According to PBEsol, SnPbTe2 [R3m] (remark: without LO-TO splitting) has a highest phonon wavenumber at q = 0 (without LO–TO splitting) of 128 cm^-1. Measurements on Pb0.5Sn0.5Te (alloy, cubic rocksalt, Fm-3m) find a highest zone-centre phonon of 41.13 cm⁻¹ (300 K, inelastic neutron scattering).
At the PET-OMAD-S (machine-learned potential) level, MgCd5S4TeSe [Pm] shows a G_VRH of 15.60 GPa, a VRH Young's modulus of 42.64 GPa, a maximum zone-centre vibrational frequency of the computational cell of 334.2 cm^-1, a Cd5MgS4Se2–Cd5MgS4Te2 mixing energy (Pmm2 endmembers as reference) of 0.658 meV/atom, a VRH Poisson's ratio of 0.366 and a polycrystalline longitudinal elastic wave velocity vl of 3.912 km/s.
According to r2SCAN+rVV10, PdPt2NiV2 [Pmm2] has an electronic DOS in a window of about ±0.4 eV centered on the Fermi energy of 0.751 states/eV per atom.
At the PET-OMat-S (machine-learned potential) level, Nb2B3 [Imm2] shows a V/N of 10.8 Å³/atom.